DFT results

We ran r²SCAN+rVV10 on LiZnGe (No. 187) and found that its V/N is 15.9 Å3/atom. Experiment gives it a volume of 16.49 Å³/atom (diffraction). We ran r²SCAN+U+rVV10 on NiTc3O8 (No. 166) and found that its V/N is 11.5 Å3/atom. We ran r2SCAN on HfZr2Al4C6 (No. 166) and found that its V/N is 12.1 Å3/atom. When Ca2FeMoO6 (No. 14) is calculated with r2SCAN, the V/N is 11.4 Å3/atom. As measured, Ca2FeMoO6 (P21/c) has a volume of 11.52 Å³/atom (diffraction). When BaLaO (P4/nmm) is calculated with r²SCAN+rVV10, the V/N is 38.4 Å3/atom. We ran r²SCAN+U+rVV10 on Pb5Hf5O14 (P1) and found that its V/N is 14.8 Å3/atom. We ran r²SCAN+rVV10 on Rb2Zn3SiAs4 (No. 21) and found that its V/N is 23.8 Å3/atom. We ran r²SCAN+rVV10 on K2NiF4-type dicalcium germanate (No. 139) and found that its V/N is 11.5 Å3/atom. When Ca2GeO4 (Pnma) is measured, the volume is 14.46 Å³/atom (295 K, diffraction).